Calculated properties

OFR2 gives DyGdH6 [No. 187] (periodic 1/1 multilayer) a volume of 9.6 Å³/atom. DFT (PBEsol) predicts that SnGe4C [No. 8] has a volume of 20.2 Å³/atom. PET-OMAD-S (machine-learned potential) predicts that Hf2Zr2C2SeS [P3m1] (2 + 2 superlattice) has a volume of 15.2 Å³/atom. r2SCAN meta-GGA predicts that Pt2Ni2Ti [No. 13] (periodic 2/2 multilayer) has a volume of 13.6 Å³/atom. r2SCAN meta-GGA predicts that RhRuHf2 [No. 123] (periodic 4/4 multilayer) has a volume of 17.0 Å³/atom. r2SCAN meta-GGA predicts that GaAuCu2Se2S2 [No. 111] (periodic 2/2 multilayer) has a volume of 20.6 Å³/atom. SevenNet-l3i5 (machine-learned potential) gives In2Al2CoFe3 [No. 99] (periodic 2/2 multilayer) a volume of 13.6 Å³/atom. SevenNet-l3i5 (machine-learned potential) predicts that UOTe (uranium oxytelluride) [No. 129] has a volume of 20.2 Å³/atom. As measured, it has a volume of 20.12 Å³/atom (diffraction).